{"formula": "CaMgIn", "sg": "No. 129", "xc": "BEEF-vdW", "elastic stiffness coefficient c11 [GPa]": 28.83, "elastic stiffness coefficient c12 [GPa]": 42.75, "elastic stiffness coefficient c13 [GPa]": 25.07, "elastic stiffness coefficient c33 [GPa]": 53.25, "elastic stiffness coefficient c44 [GPa]": 21.64}
{"formula": "RhIn4", "sg": "No. 123", "xc": "PET-MAD-S 1.6 (machine-learned potential)", "elastic stiffness coefficient c11 [GPa]": 94.04, "elastic stiffness coefficient c12 [GPa]": 46.24, "elastic stiffness coefficient c13 [GPa]": 51.13, "elastic stiffness coefficient c33 [GPa]": 166.1, "elastic stiffness coefficient c44 [GPa]": 0.30}
{"formula": "Ti8Ta6Al", "sg": "No. 148", "xc": "EAM (force field)", "elastic stiffness coefficient c11 [GPa]": 171.6, "elastic stiffness coefficient c12 [GPa]": 92.77, "elastic stiffness coefficient c13 [GPa]": 77.70, "elastic stiffness coefficient c33 [GPa]": 180.1, "elastic stiffness coefficient c44 [GPa]": 2.85}
{"formula": "LuBiO4", "sg": "No. 88", "xc": "CHGNet 0.3.0 (machine-learned potential)", "remark": "doubtful: the cell is unstable against strain in DFT", "elastic stiffness coefficient c11 [GPa]": 206.3, "elastic stiffness coefficient c12 [GPa]": 86.85, "elastic stiffness coefficient c13 [GPa]": 68.11, "elastic stiffness coefficient c33 [GPa]": 194.9, "elastic stiffness coefficient c44 [GPa]": -13.12}
{"formula": "InNbO4 (indium niobate)", "sg": "No. 88", "xc": "PBEsol", "remark": "doubtful: the cell is unstable against strain in DFT", "elastic stiffness coefficient c11 [GPa]": 251.0, "elastic stiffness coefficient c12 [GPa]": 190.7, "elastic stiffness coefficient c13 [GPa]": 88.52, "elastic stiffness coefficient c33 [GPa]": 188.0, "elastic stiffness coefficient c44 [GPa]": 5.63}
{"formula": "Ti4CuAl3", "sg": "No. 160", "xc": "PET-OMAD-S (machine-learned potential)", "elastic stiffness coefficient c11 [GPa]": 143.4, "elastic stiffness coefficient c12 [GPa]": 88.27, "elastic stiffness coefficient c13 [GPa]": 67.28, "elastic stiffness coefficient c33 [GPa]": 215.3, "elastic stiffness coefficient c44 [GPa]": 23.33}
{"formula": "A15 trivanadium silicide", "xc": "r2SCAN", "remark": "doubtful: the cell is unstable against strain in DFT", "elastic stiffness coefficient c11 [GPa]": 193.6, "elastic stiffness coefficient c12 [GPa]": 211.2, "elastic stiffness coefficient c44 [GPa]": 50.75, "experiment": "C11 = 233.6 GPa (single crystal, 77 K, ultrasonic), C12 = 120.9 GPa (A15, single crystal, 298 K), C44 = 80.99 GPa (A15, single crystal, 298 K)"}
{"formula": "RbCl3", "sg": "No. 166", "xc": "PET-OMAD-S (machine-learned potential)", "elastic stiffness coefficient c11 [GPa]": 14.17, "elastic stiffness coefficient c12 [GPa]": 10.42, "elastic stiffness coefficient c13 [GPa]": 7.93, "elastic stiffness coefficient c33 [GPa]": 18.35, "elastic stiffness coefficient c44 [GPa]": 0.29}
{"formula": "SrPt2Zn4", "sg": "P42/mnm", "xc": "SevenNet-l3i5 (machine-learned potential)", "elastic stiffness coefficient c11 [GPa]": 77.81, "elastic stiffness coefficient c12 [GPa]": 83.67, "elastic stiffness coefficient c13 [GPa]": 75.86, "elastic stiffness coefficient c33 [GPa]": 122.5, "elastic stiffness coefficient c44 [GPa]": 23.28}
{"formula": "CaRuB", "sg": "P4/nmm", "xc": "HSE06", "remark": "doubtful", "elastic stiffness coefficient c11 [GPa]": 183.8, "elastic stiffness coefficient c12 [GPa]": 43.22, "polycrystalline Poisson's ratio ν (Hill average)": 0.217}
{"formula": "Mg4Pt2PdAg", "sg": "No. 166", "xc": "EAM (force field)", "elastic stiffness coefficient c11 [GPa]": 190.9, "elastic stiffness coefficient c12 [GPa]": 87.91, "elastic stiffness coefficient c13 [GPa]": 59.13, "elastic stiffness coefficient c33 [GPa]": 214.6, "elastic stiffness coefficient c44 [GPa]": 24.19}
{"formula": "BiNbO4 (bismuth niobate)", "sg": "No. 88", "xc": "PBEsol", "remark": "doubtful: the cell is unstable against strain in DFT", "elastic stiffness coefficient c11 [GPa]": 196.6, "elastic stiffness coefficient c12 [GPa]": 136.1, "elastic stiffness coefficient c13 [GPa]": 72.71, "elastic stiffness coefficient c33 [GPa]": 163.4, "elastic stiffness coefficient c44 [GPa]": 25.76}
{"formula": "PdAuIn", "sg": "No. 166", "xc": "PBEsol", "remark": "doubtful: the cell is unstable against strain in DFT", "elastic stiffness coefficient c11 [GPa]": 133.1, "elastic stiffness coefficient c12 [GPa]": 138.6, "elastic stiffness coefficient c13 [GPa]": 83.17, "elastic stiffness coefficient c33 [GPa]": 126.0, "elastic stiffness coefficient c44 [GPa]": 6.56}
{"formula": "ZrCoC", "sg": "No. 189", "xc": "SevenNet-0 (machine-learned potential)", "elastic stiffness coefficient c11 [GPa]": 120.5, "elastic stiffness coefficient c12 [GPa]": 231.5, "elastic stiffness coefficient c13 [GPa]": 163.6, "elastic stiffness coefficient c33 [GPa]": 254.6, "elastic stiffness coefficient c44 [GPa]": 75.16}
{"formula": "MgWO4", "sg": "I41/a", "xc": "PBEsol", "remark": "doubtful: the cell is unstable against strain in DFT", "elastic stiffness coefficient c11 [GPa]": 143.7, "elastic stiffness coefficient c12 [GPa]": 94.75, "elastic stiffness coefficient c13 [GPa]": 79.79, "elastic stiffness coefficient c33 [GPa]": 138.4, "elastic stiffness coefficient c44 [GPa]": 3.85}
{"formula": "simple cubic polonium", "xc": "PET-MAD-S 1.6 (machine-learned potential)", "elastic stiffness coefficient c11 [GPa]": 86.17, "elastic stiffness coefficient c12 [GPa]": 24.27, "elastic stiffness coefficient c44 [GPa]": -0.74}
{"formula": "BaAu3Si", "sg": "R3m", "xc": "PBEsol", "remark": "doubtful: the cell is unstable against strain in DFT", "elastic stiffness coefficient c11 [GPa]": 117.8, "elastic stiffness coefficient c12 [GPa]": 109.4, "elastic stiffness coefficient c13 [GPa]": 58.70, "elastic stiffness coefficient c33 [GPa]": 97.05, "elastic stiffness coefficient c44 [GPa]": -2.87}
{"formula": "RhNiSi2", "sg": "No. 99", "xc": "PBEsol", "remark": "doubtful: the cell is unstable against strain in DFT", "elastic stiffness coefficient c11 [GPa]": 209.5, "elastic stiffness coefficient c12 [GPa]": 227.3, "elastic stiffness coefficient c13 [GPa]": 152.2, "elastic stiffness coefficient c33 [GPa]": 379.1, "elastic stiffness coefficient c44 [GPa]": 120.4}
{"formula": "BaMoF6", "sg": "R-3m", "xc": "PBEsol", "remark": "doubtful: the cell is unstable against strain in DFT", "elastic stiffness coefficient c11 [GPa]": 77.00, "elastic stiffness coefficient c12 [GPa]": 56.15, "elastic stiffness coefficient c13 [GPa]": 33.75, "elastic stiffness coefficient c33 [GPa]": 96.39, "elastic stiffness coefficient c44 [GPa]": -11.92}
{"formula": "LaAg3Sb2", "sg": "P-3m1", "xc": "PBEsol", "elastic stiffness coefficient c11 [GPa]": 153.6, "elastic stiffness coefficient c12 [GPa]": 63.72, "elastic stiffness coefficient c13 [GPa]": 46.93, "elastic stiffness coefficient c33 [GPa]": 102.1, "elastic stiffness coefficient c44 [GPa]": 11.71}
{"formula": "YNbSn", "sg": "No. 129", "xc": "PBEsol", "remark": "doubtful: the cell is unstable against strain in DFT", "elastic stiffness coefficient c11 [GPa]": 96.97, "elastic stiffness coefficient c12 [GPa]": 126.2, "elastic stiffness coefficient c13 [GPa]": 66.91, "elastic stiffness coefficient c33 [GPa]": 176.5, "elastic stiffness coefficient c44 [GPa]": 50.25}
{"formula": "Ta3Ni4", "sg": "I4/mmm", "xc": "EAM (force field)", "remark": "doubtful: it relaxed to a cell whose proportions differ from the given one's by over 8%", "elastic stiffness coefficient c11 [GPa]": 122.4, "elastic stiffness coefficient c12 [GPa]": 144.4, "elastic stiffness coefficient c13 [GPa]": 117.2, "elastic stiffness coefficient c33 [GPa]": 168.7, "elastic stiffness coefficient c44 [GPa]": 64.61}
{"formula": "FrRb2TaTe4", "sg": "I-42m", "xc": "PET-MAD-S 1.6+D3(BJ) (machine-learned potential)", "elastic stiffness coefficient c11 [GPa]": 28.00, "elastic stiffness coefficient c12 [GPa]": 5.93, "elastic stiffness coefficient c13 [GPa]": 4.50, "elastic stiffness coefficient c33 [GPa]": 26.04, "elastic stiffness coefficient c44 [GPa]": -0.76}
{"formula": "MgZn2SnSe4", "sg": "I-42m", "xc": "PET-OMAD-S (machine-learned potential)", "remark": "doubtful: the cell is unstable against strain in DFT", "elastic stiffness coefficient c11 [GPa]": 50.93, "elastic stiffness coefficient c12 [GPa]": 43.98, "elastic stiffness coefficient c13 [GPa]": 43.68, "elastic stiffness coefficient c33 [GPa]": 62.26, "elastic stiffness coefficient c44 [GPa]": -13.41}